Calculated properties

Task: estimate the mBEEF result for hexagonal LaZrNi₄Ga₂ (P6̄m2).
Answer: DOS near EF (about ±0.4 eV) 0.655 states/eV per atom

Task: estimate the N12 result for a (101) thin film of Ta₃WRu₂ (t_film ≈ 9 Å, surface ∥ parent {310}_cubic, outermost Ru → Cu).
Answer: electron work function 4.22 eV

Q: What does DFT-PBEsol give for monoclinic Ba₂CaAl₂P₄ (C2/m)?
A: The formation energy per atom is -1.01 eV per atom.

Task: estimate the DFT (r2SCAN) result for a neutral missing titanium atom (v_Ti) in tetragonal ordered Zr₀.₅Ti₀.₅Fe (P4/mmm) (calculated in a cell of 32 atoms) (remark: doubtful: the average over energy may be far from the value at the Fermi level itself, and can even change the other way).
Answer: DOS near EF (about ±0.4 eV) 0.460 states/eV per atom

Task: estimate the HSE12 result for monoclinic Cd₃Zn₃S₄Se₂(100) (C2) (18.1 Å thick film).
Answer: computed Eg^dir 2.902 eV

Q: What does HSE06+D3 give for orthorhombic ZrGeSSe₃ (Cmc2₁)?
A: The computed Eg is 1.37 eV.

Q: What does rev-vdW-DF2 give for Y substituting for La (15-fold site) in La2Zn5Sn (P21/m) (1 in 8) (remark: doubtful: it includes the strain energy of another functional's geometry)?
A: The substitutional energy is 0.08 eV.

Q: What does r²SCAN+rVV10 give for a neutral aluminum-on-ruthenium antisite defect (Al_Ru) (site 2 of 2) in tetragonal Ru₂CoAl₃ (P4/nmm) (vs. pure elements, 24 atoms/cell)?
A: The E_f is 0.22 eV.

Measurements on LaNbO4 (C2/c) find an optical gap of 4.35 eV (from a fit that allows for excitons, at an unstated temperature, by diffuse reflectance, on a powder).
Q: What does hybrid DFT (HSE06) give for arsenic incorporated on the niobium sublattice (As_Nb) in fergusonite lanthanum niobate (C2/c) (1 in every 4 substituted)?
A: The computed maximum bandgap in the neighbourhood of the Fermi energy is 5.927 eV and the computed HOMO-LUMO energy gap ΔEHL is 5.927 eV.

Q: What does WC give for khatyrkite (Al₂Cu)?
A: The DOS near EF (about ±0.4 eV) is 0.340 states/eV per atom.

Task: estimate the DFT (r2SCAN) result for tetragonal Sc₄BiSb₂ (I4̄2d).
Answer: DOS near EF (about ±0.4 eV) 0.960 states/eV per atom

Q: What does DFT (LDA) give for the (110) surface of Ni3Cu (P4/mmm) (8.7 Å film)?
A: The computed Eg is 0.00 eV.

Task: estimate the SevenNet-l3i5 (machine-learned potential) result for Ti4Ru5Ge (P4/mmm) (remark: without LO-TO splitting).
Answer: ω_max(Γ) 363 1/cm

Q: What does DFT (r2SCAN) give for bismuth incorporated on the germanium sublattice (Bi_Ge) in hexagonal La₃PdGa₃Ge₂ (P6̄2m) (doped with 16.7% bismuth)?
A: The length of lattice vector a is 7.409 Å, the unit cell dimension c is 4.433 Å, the average distance from the impurity site to the 9 nearest atoms is 3.212 Å and the change in average atomic volume is 2.745 %.

Task: estimate the HSE12s result for a sheet of CdBr2 (R-3m) (2 layers).
Answer: E_vac − E_VBM 8.21 eV

Q: What does hybrid DFT (HSE06) give for Ge substituting for Al in Ti5Al2C3 (R-3m) (1 in 8)?
A: The DOS near EF (about ±0.4 eV) is 0.242 states/eV per atom.

Task: estimate the DFT (r2SCAN) result for rhombohedral NaInSe₂(112̄0) (R3̄m) (9.9 Å thick film).
Answer: E_vac − E_VBM 5.16 eV

Task: estimate the SevenNet-0 (machine-learned potential) result for monoclinic Fe₂Pt₄Pd₃ (C2/m).
Answer: minimum optical phonon frequency ω_min at the Γ point (imaginary modes negative) 48.01 1/cm

Task: estimate the optB88-vdW result for tetragonal PdTi₂Ge₂ (P4/mbm).
Answer: DOS near EF (about ±0.2 eV) 0.693 states/eV per atom

Task: estimate the DFT-PBEsol result for monoclinic Sr₂ZnPAs (P2₁/m).
Answer: formation energy per atom -0.90 eV per atom

Task: estimate the SOGGA result for tetragonal CeIr₂Ge₂ (P4/nmm).
Answer: total magnetic moment per atom 0.10 Bohr magnetons per atom

Q: What does DFT (r2SCAN) give for rhombohedral Mg₄PdAu₂ (R3̄m)?
A: The DOS near EF (about ±0.2 eV) is 0.304 states/eV per atom.

Measurements on bulk LaZnPO (P4/nmm) find a band gap of 1.5 eV (approximate).
Task: estimate the hybrid DFT (HSE06) result for tetragonal LaZnPO(101) (P4/nmm) (10.9 Å thick film).
Answer: computed Eg 1.84 eV

Task: estimate the PET-OMAD-S (machine-learned potential) result for triclinic AlGa₃P₂As₂ (P1̄).
Answer: formation energy per atom -0.23 eV per atom

Task: estimate the r²SCAN+D4 result for a neutral missing phosphorus atom (v_P) (site 3 of 5) in monoclinic In₅AlNP₅ (Cm) (vs. pure elements, 24 atoms/cell).
Answer: E_f 2.76 eV

Task: estimate the DFT (r2SCAN) result for tin incorporated on the tantalum sublattice (Sn_Ta) in orthorhombic SbTaO₄ (Pnna) (1 in every 8 substituted).
Answer: substitutional energy 6.54 eV

Q: What does DFT-PBEsol give for orthorhombic ordered InTe₀.₅S₀.₅(110) (Pmn2₁) (9.4 Å thick film)?
A: The E_vac − E_VBM is 4.98 eV.

Task: estimate the MS0 result for the (10-10) surface of Pb6Se5Te (P-3m1) (7.5 Å film) (remark: doubtful: it includes the strain energy of another functional's geometry).
Answer: surface energy 0.35 J/m2

Q: What does DFT-PBEsol give for orthorhombic ordered Cs₀.₇₅Rb₀.₂₅F₂ (Immm)?
A: The computed Eg is 0.00 eV.

Task: estimate the DFT (r2SCAN) result for tetragonal CdBe₃Te₄ (I4̄2m).
Answer: bulk modulus B0 54 GPa

Q: What does DFT-PBEsol give for cubic Y₆In₂C (Fm3̄m)?
A: The DOS near EF (about ±0.2 eV) is 0.701 states/eV per atom, the arithmetic mean of the Voigt and Reuss shear moduli is 43.63 GPa, the Young's modulus (Voigt–Reuss–Hill average) is 106.2 GPa, the elastic stiffness constant C11 is 112.8 GPa, the elastic stiffness constant C12 is 37.27 GPa and the elastic stiffness constant C44 is 48.07 GPa.

Q: What does DFT (r2SCAN) give for a neutral missing yttrium atom (v_Y) in rhombohedral Ba₃MgY₃Se₈ (R3̄m) (vs. pure elements, 30 atoms/cell)?
A: The E_f is 5.28 eV.